First-principles data

| Formula | Symmetry | Case | Functional | Remark | Result | experiment |
|---|---|---|---|---|---|---|
| CuAl8 | - | (100)-oriented film, roughly 8 Å in thickness, corresponding to a {110} face of the cubic parent | HSE06 hybrid DFT | - | work function Φ 3.79 eV | - |
| K4AuCuAs2 | C2/m | Cs substituting for K, 1 in 16 | GGA-PBEsol | - | calculated widest gap in the density of states around E_F 0.992 eV; calculated energy gap between occupied and unoccupied states 0.992 eV | - |
| RuSi4P4 | P1 | antimony at the phosphorus position (SbP) (site 2 of 4), substituted fraction x = 1/16 | WC | - | calculated widest gap in the density of states around E_F 1.325 eV; calculated energy gap between occupied and unoccupied states 1.325 eV | undoped RuSi4P4 (P1): optical gap = 1.9 eV (at an unstated temperature, by diffuse reflectance) |
| TiTaRu2 | Cmmm | neutral Ru vacancy (8-fold site), 24-atom cell | HSE06 hybrid DFT | - | DOS within ~0.4 eV of E_F 0.389 states/eV per atom | - |
| FeB-type ZrGe | - | antimony at the germanium position (SbGe), substituted fraction x = 1/16 | HSE06 hybrid DFT | - | ΔE_sub 1.06 eV | - |
| Ba3Al2Sn2 | - | (100) film, about 11 Å thick, with Ga for the outermost Al | GGA-PBEsol | - | mean nearest-neighbor separation 3.027 Å; height difference Δz between the highest and lowest atoms 9.473 Å; distance from a substituted site to the nearest host atom in the film 2.751 Å | - |
| Na5Cl4Br (110) surface | C2/m | t_film = 7.6 Å | SevenNet-l3i5 (machine-learned potential) | - | surface energy 0.34 J m⁻² | - |
| Ta2NbMo13 | P4/mmm | - | r²SCAN+D3(BJ)-ATM | doubtful | DOS within ~0.4 eV of E_F 0.441 states/eV per atom | - |
| kotulskite (PdTe) | P63/mmc | neutral Te-on-Pd antisite, 32-atom cell | r2SCAN meta-GGA | - | DOS within ~0.4 eV of E_F 0.510 states/eV per atom | - |
| V5P3 | P6_3/mcm | antimony at the phosphorus position (Sb_{P}), substituted fraction x = 1/12 | r2SCAN meta-GGA | - | DOS within ~0.4 eV of E_F 0.843 states/eV per atom | - |
| NaAgF2 | C2/m | - | HSE06 hybrid DFT | - | formation enthalpy -1.94 eV/atom | - |
| Y2RhPt5 | Pbam | - | BLYP | - | DOS within ~0.4 eV of E_F 0.788 states/eV per atom | - |